- Lu(SeO3)F (P21/m): HSE theoretical minimum vertical gap between the valence and conduction bands 5.52 eV
- B2 InBi: r2SCAN+rVV10 volume 28.5 Å³ per atom; vs measured: InBi (P4/nmm): volume = 29.88 Å³/atom (diffraction)